crystal, symmetry, system, theory, remark, result, experiment
MoW, "R-3m, no. 166", at a pressure of 3 GPa, SevenNet-l3i5 (machine-learned potential), doubtful: it relaxed to a cell whose proportions differ from the given one's by over 8%, average volume per atom 16.2 Å³ per atom, -
hexagonal zinc sulfide, -, shear strain of +3.6% between the [11-20] and [1-100] directions, PET-OMat-S (machine-learned potential), -, lowest zone-center optical phonon frequency (negative if imaginary) 72.22 cm^-1, -
Ba₂SbTaO₆, "P4/mmm, no. 123", -, MS2, -, mean density of states in a window of roughly ±0.2 eV centred on EF 0.110 states/eV per atom, -
In₂Ni₉Au, "Cmmm, no. 65", at a pressure of 6 GPa, DFT (LDA), -, calculated electronic band gap 0.00 eV, -
silica (SiO₂), "P6₄22, no. 181", uniaxial [1-100] strain of +1.5%, PBE0@PBE, -, calculated smallest valence-to-conduction band gap at the same k-point 8.503 eV, "unstrained SiO2 (P42/mnm): optical gap = 8.75 eV (single crystal, 290 K, optical absorption threshold)"
NbTaO₅, "P2₁/m, no. 11", -, PET-MAD-S 1.6 (machine-learned potential), -, average volume per atom 13.9 Å³ per atom, -
TaSi, "P6₃/mmc, no. 194", at a pressure of 4.5 GPa, DFT (LDA), -, a 4.287 Å; unit-cell edge length c 4.885 Å; mass per unit volume 8.928 g/cc; mean NN distance 2.443 Å; shortest Si–neighbor distance in the first coordination shell 2.443 Å; d_max from Si to its first coordination shell 2.475 Å, -
Al2PSb, P4/mmm, at 1.5 GPa, DFT-PBE, -, mean density of states in a window of roughly ±0.2 eV centred on EF 0.517 states/eV per atom, -
MnTiCd₂O₆, "P4/mmm, no. 123", -, DFT-PBE, -, a 3.842 Å; unit-cell edge length c 7.613 Å; mass per unit volume 6.261 g/cc; mean NN distance 2.047 Å, -
beta-Si3N4, P63/m, "+2.25% biaxial strain in the (0001) plane, other dimensions held", GFN1-xTB (tight binding), -, calculated smallest valence-to-conduction band gap at the same k-point 4.726 eV, "unstrained Si3N4 (c (cubic), Fd-3m): band gap = 4.8 eV"
Hf₂Si₃C₅, "R3m, no. 160", -, MACE-MPA-0 (machine-learned potential), -, lowest zone-center optical phonon frequency (negative if imaginary) 17.75 cm^-1, -
CuSrN, "P6₃/mmc, no. 194", -, MACE-MPA-0 (machine-learned potential), -, E_form -0.08 eV atom⁻¹, -
Ga₂HgBa₂O₆, "R-3m, no. 166", -, PBE+D3, -, calculated smallest valence-to-conduction band gap at the same k-point 0.717 eV, -
TaWMo2P4, Pmm2, "+1.6% biaxial strain in the (001) plane, other dimensions held", MS2, -, mean density of states in a window of roughly ±0.2 eV centred on EF 0.386 states/eV per atom, -
CaMg2Bi2, P-3m1, -, r2SCAN+D4, -, stiffness matrix element C13 20.26 GPa; stiffness matrix element C33 69.60 GPa; stiffness matrix element C44 28.02 GPa; Hill-averaged Poisson ratio 0.226; longitudinal sound velocity vl (polycrystalline) 3.656 km s⁻¹; S-wave velocity of the polycrystalline material 2.176 km s⁻¹, -
AgSbSeTe, "P3m1, no. 156", "+2% biaxial strain parallel to (0001), zero out-of-plane strain", DFT-PBE, doubtful: the gap is so narrow that the bands may be crossed or inverted, calculated smallest valence-to-conduction band gap at the same k-point 0.347 eV, -
t-zirconia, -, "+2.4% [001] uniaxial strain, lateral dimensions fixed", rigid-ion Morse (force field), doubtful: this method may have relaxed the cell to another structure than the given one; without LO-TO splitting, maximum zone-center phonon frequency (no LO-TO splitting) 708 cm^-1, "unstrained ZrO2 (tetragonal, P42/nmc): highest zone-centre phonon = 648 cm⁻¹ (powder, Raman spectroscopy)"
Sr2ZrTiO6, Fm-3m, +2% biaxial strain in the (111) plane, rigid-ion Morse (force field), -, total energy per atom referenced to zero strain 10.32 meV atom⁻¹; ⟨σ∥⟩ (tension positive) 6.138 GPa, -
GaInPSb, "Pmm2, no. 25", -, PBEsol+D3(BJ), -, lowest zone-center optical phonon frequency (negative if imaginary) 42.36 cm^-1, -
GaScN₂, "P4/mmm, no. 123", same cell size and shape as ScAlN₂, PET-OMat-S (machine-learned potential), -, stiffness matrix element C44 144.2 GPa, -
PdF2-type magnesium fluoride, -, -, PET-MAD-S 1.6 (machine-learned potential), -, energy relative to the Imma phase -106.5 meV atom⁻¹, -
Mg₄S₃Te, "P3m1, no. 156", -, DFT-PBEsol, doubtful, static εr 7.4, -
MgBi2TiO6, R-3, -, MACE-MPA-0 (machine-learned potential), -, arithmetic mean of the Voigt and Reuss shear moduli 61.35 GPa; Hill-averaged Young's modulus 152.7 GPa; stiffness matrix element C11 200.9 GPa; stiffness matrix element C12 75.99 GPa; stiffness matrix element C13 40.15 GPa; stiffness matrix element C33 185.6 GPa, -
Ba₂PTaO₆, "P4/mmm, no. 123", -, SevenNet-0 (machine-learned potential), doubtful: it relaxed to a cell whose proportions differ from the given one's by over 8%, E_form -2.40 eV atom⁻¹, -